With PET-OMat-S (machine-learned potential), we obtain for Zr4Nb3 (I4/mmm, tetragonal) (keeping the Ta4Nb3 lattice) (remark: without LO-TO splitting) a top zone-centre optical mode of 208 cm⁻¹.
With DFT-r2SCAN, we obtain for Mn2FePt9 (P-3m1, trigonal) (remark: without LO-TO splitting) a top zone-centre optical mode of 209 cm⁻¹.
Calculations on Mg2RuGa3 (R-3m) (-3% biaxial strain in the (0001) plane, other dimensions held) with DFT-HSE06 (remark: without LO-TO splitting) yield a top zone-centre optical mode of 352 cm⁻¹.
Calculations on RhCuTe4 (P2/m, monoclinic) with MACE-MPA-0 (machine-learned potential) (remark: without LO-TO splitting) yield a top zone-centre optical mode of 208 cm⁻¹.
Calculations on iridium oxide (P42/mnm, tetragonal) (under uniaxial strain of +2% in the [100] direction, other dimensions fixed) with DFT-HSE06 (remark: without LO-TO splitting) yield a top zone-centre optical mode of 738 cm⁻¹. As measured, unstrained IrO2 (rutile, P42/mnm) has a highest zone-centre phonon of 752 cm⁻¹ (Raman scattering).
With DFT-r2SCAN, we obtain for InGa3PSb3 (P3m1, trigonal) ([1-100] axis strained uniaxially by -1%) (remark: without LO-TO splitting) a top zone-centre optical mode of 319 cm⁻¹.
Calculations on SiCl3 (R-3, rhombohedral) (at 6 GPa) with optPBE-vdW (remark: without LO-TO splitting) yield a top zone-centre optical mode of 634 cm⁻¹.
With HSEsol, we obtain for YTaAs (I4/mmm) (+2.25% biaxial strain in the (001) plane, other dimensions held) (remark: without LO-TO splitting) a top zone-centre optical mode of 212 cm⁻¹.
With PET-OMat-S (machine-learned potential), we obtain for GaGeP (P3m1) (+1.5% shear strain between [0001] and [11-20]) (remark: without LO-TO splitting) a top zone-centre optical mode of 354 cm⁻¹.
Calculations on SrN6 (Fddd, orthorhombic) with DFT-r2SCAN (remark: without LO-TO splitting) yield a top zone-centre optical mode of 2183 cm⁻¹.
Calculations on K2Li2Cd2Se3S (C2) (on the lattice of Rb2Li2Cd2Se3S) with DFT-r2SCAN (remark: without LO-TO splitting) yield a top zone-centre optical mode of 342 cm⁻¹.
With PET-OMAD-S (machine-learned potential), we obtain for SrSnTe2 (Cm) (remark: without LO-TO splitting) a top zone-centre optical mode of 143 cm⁻¹.